Computed values

- Ga2Al2P3As (No. 38), P_As^{0}, 32-atom supercell: DFT (PBEsol) calculated widest gap in the density of states around EF 1.302 eV, calculated electronic gap between occupied and empty levels 1.302 eV
- InGaAl2N4 (No. 6), Al_In^{0}, 32-atom supercell: HSE06@PBE calculated widest gap in the density of states around EF 3.385 eV, calculated electronic gap between occupied and empty levels 3.385 eV
- ilmenite nickel titanium trioxide (No. 148), Fe_Ni, 25% Fe-doped: r2SCAN meta-GGA (remark: not the ground state; doubtful) calculated widest gap in the density of states around EF 1.550 eV, calculated electronic gap between occupied and empty levels 0.321 eV
- Mg2Cd3ZnTe6 (No. 21): HSE06 hybrid DFT calculated widest gap in the density of states around EF 1.968 eV, calculated electronic gap between occupied and empty levels 1.968 eV
- AlF3 (Cmcm), Si substituting for Al (site 1 of 2), 1 in 6: DFT (PBE) calculated widest gap in the density of states around EF 5.159 eV; vs observed: undoped AlF3 (R-3c): band gap 11.0 eV (approximate value)
- Mg2GeSiN4 (No. 4), C_N (site 4 of 4), sublattice concentration 1/16: DFT (PBEsol) calculated widest gap in the density of states around EF 2.510 eV, calculated electronic gap between occupied and empty levels 0.565 eV
- WMoSe4 (No. 187), Mo_W^{0}, (0001)-oriented, in-plane biaxial strain of +3%, supercell size 24 atoms: GFN1-xTB (tight binding) calculated widest gap in the density of states around EF 0.944 eV, calculated electronic gap between occupied and empty levels 0.944 eV; vs observed: Mo0.5W0.5Se2 (monolayer, P63/mmc): optical gap 1.65 eV (monolayer, 12 K, photoluminescence)
- alpha-disodium disulfide: HSE03 calculated widest gap in the density of states around EF 1.698 eV, calculated electronic gap between occupied and empty levels 1.698 eV
- KAgO2 (No. 63), Sr_K, 25% Sr-doped: r2SCAN meta-GGA calculated widest gap in the density of states around EF 1.157 eV, calculated electronic gap between occupied and empty levels 0.000 eV
- SnSiC2 (No. 186): HSE06@PBE calculated widest gap in the density of states around EF 1.948 eV, calculated electronic gap between occupied and empty levels 1.948 eV
- ScGa3Al2N6 (No. 8), V_Ga^{0} (site 3 of 3), 36-atom supercell: HSE06 hybrid DFT calculated widest gap in the density of states around EF 1.482 eV, calculated electronic gap between occupied and empty levels 1.246 eV, net spin magnetization integrated over the cell 3 Bohr magnetons, maximum spin magnetic moment on a single atom 0.576 Bohr magnetons
- Sc4AlN5 (No. 12), V_Sc^{0} (site 1 of 2), 30-atom supercell: HSE06 hybrid DFT (remark: doubtful: the moment doesn't fit the electron count, so bands are partly filled on this k-mesh) calculated widest gap in the density of states around EF 1.389 eV, calculated electronic gap between occupied and empty levels 0.000 eV, net spin magnetization integrated over the cell 2.249 Bohr magnetons, maximum spin magnetic moment on a single atom 0.382 Bohr magnetons
- SnSb2Te4, nanosheet: RPBE calculated widest gap in the density of states around EF 0.665 eV, calculated electronic gap between occupied and empty levels 0.665 eV
- MgZn5O6 (No. 156), Cl_O (site 1 of 6), sublattice concentration 1/24: PBE+D3 calculated widest gap in the density of states around EF 0.574 eV, calculated electronic gap between occupied and empty levels 0.000 eV
- vacancy-ordered double perovskite rubidium hexaiodoplatinate(IV), I_Pt^{0}, 36-atom supercell: LAK calculated widest gap in the density of states around EF 0.348 eV, calculated electronic gap between occupied and empty levels 0.000 eV; vs observed: undoped Rb2PtI6 (Fm-3m): band gap 1.33 eV (powder)
- magnesium silicon nitride (MgSiN2) (No. 156): r²SCAN+D3(BJ) calculated widest gap in the density of states around EF 2.235 eV, calculated electronic gap between occupied and empty levels 2.235 eV; vs observed: MgSiN2 (wurtzite-type superstructure, orthorhombic, Pna21): band gap 5.6 eV (powder, X-ray absorption and emission spectroscopy)